V2GeC (P63/mmc); r²SCAN+rVV10; magnetic moment per atom 0.00 Bohr magnetons per atom
monoclinic sodium nickel oxide; r²SCAN+D4; lattice parameter a 5.320 angstrom; cell length b 2.818 angstrom; lattice constant c 5.532 angstrom; β 110.84 deg; vs experiment: a = 5.319, b = 2.845, c = 5.583 Å (Rietveld refinement of powder X-ray and neutron diffraction, on the paper's own axes)
niobium tin carbide MAX phase; r²SCAN0; E_form -0.56 eV/atom
cesium iodate (CsIO₃) (R3m); PBE0; V/N 21.2 Å^3/atom; vs experiment: volume 20.37 Å³/atom (296 K, diffraction)
CdTl₄I₆ (P4/mnc); r²SCANh; V/N 38.6 Å^3/atom; vs experiment: volume 37.16 Å³/atom (293 K, diffraction)
Cr₅TlSe₈ (C2/m); BEEF-vdW; E_form -0.58 eV/atom
zircon-type dysprosium vanadate; r²SCAN+D4; elastic constant C33 335 GPa; elastic constant C44 50.3 GPa; elastic constant C66 17.8 GPa; vs experiment: C66 15 GPa
antifluorite magnesium plumbide; r²SCAN+rVV10; E_form -0.16 eV/atom; vs experiment: formation enthalpy -52.72 kJ/mol (antifluorite, 300 K)
C15 Ir₂Nd; vdW-DF-cx; E_form -0.70 eV/atom; vs experiment: formation enthalpy -203 kJ/mol, or -0.701 eV per atom (give or take 0.016, by direct synthesis calorimetry)
Ti4Ni2O (Fd-3m); HSE06 hybrid DFT; spin moment of titanium 0.52 μB; spin moment of nickel 0.57 μB
V₄KO₁₀ (Cmcm); HSE06 hybrid DFT; V/N 13.4 Å^3/atom; vs experiment: volume 13.26 Å³/atom (diffraction)
gallium arsenide (GaAs); PBE+D3; ω_max(Γ) with LO-TO splitting 281 cm⁻¹; LO phonon frequency at Γ 281 cm⁻¹; vs experiment: zone-centre LO phonon 8.8 THz (single crystal, 298 K, intrinsic, coherent phonon reflectivity)
corundum-type chromia; MS2 (remark: in its own antiferromagnetic order); magnetic moment per atom 0.00 Bohr magnetons per atom
L12 YPd3 (Pm-3m); revPBE; V/N 18.0 Å^3/atom; vs experiment: volume 16.74 Å³/atom (diffraction)
niobium triselenide (NbSe₃) (P2₁/m); r²SCAN+D4; magnetic moment per atom 0.00 Bohr magnetons per atom
D022 Ni₃V (I4/mmm); rVV10; E_form -0.25 eV/atom
rock-salt SmTe (Fm-3m), 4f electrons in the valence; DFT (PBEsol); lattice parameter a 6.352 angstrom; vs experiment: a = 6.595 Å
Lu₅Si₃ (P6₃/mcm); r²SCANh; lattice parameter a 8.201 angstrom; lattice constant c 6.142 angstrom; vs experiment: a = 8.21, c = 6.14 Å (Mn5Si3 type)
α-alumina; DFT-LDA; bulk modulus 258 GPa; vs experiment: bulk modulus 257 GPa (corundum)
KAl₃S₂O₁₄H₆ (R-3m); AM05; bulk modulus 54 GPa
RhCeAs (Pnma); MS2; calculated band-gap energy 0.00 eV
rock-salt MgS (Fm-3m); LAK; V/N 17.7 Å^3/atom; vs experiment: volume 17.61 Å³/atom (diffraction)
coulsonite (V₂FeO₄); BEEF-vdW; E_form -1.96 eV/atom
BaV2O6·H2O (P212121); HSEsol; calculated band-gap energy 4.89 eV
Pt₃Ta (P2₁/m); r²SCAN+rVV10; V/N 15.4 Å^3/atom; vs experiment: volume 15.35 Å³/atom (diffraction)
magnesium oxide (MgO); SCAN; calculated band-gap energy 5.76 eV; vs experiment: band gap 7.8 eV (direct)
AlB2-type CrB2 (P6/mmm); revPBE; lattice parameter a 2.971 angstrom; lattice constant c 3.073 angstrom; vs experiment: a = 2.969, c = 3.066 Å (θ, AlB2 type)
marcasite-type ruthenium diphosphide (Pnnm); revPBE; V/N 14.9 Å^3/atom; vs experiment: volume 14.42 Å³/atom (diffraction)
cesium bismuth bromide perovskite, on the r2SCAN+rVV10 structure; G0W0 from r²SCAN, plus r²SCAN's shift by spin-orbit coupling; calculated direct band gap 3.39 eV; vs experiment: optical gap 2.84 eV (spectroscopic ellipsometry)
pyrochlore neodymium zirconate; HSE06+D3; ω_max(Γ) with LO-TO splitting 780 cm⁻¹
delafossite LaCuO2 (R-3m); rev-vdW-DF2; lattice parameter a 3.841 angstrom; lattice constant c 16.984 angstrom; vs experiment: a = 3.833, c = 17.092 Å (delafossite)
In₃Pd₂ (P-3m1); DFT-LDA; lattice parameter a 4.486 angstrom; lattice constant c 5.448 angstrom; vs experiment: a = 4.52, c = 5.49 Å (D5_13)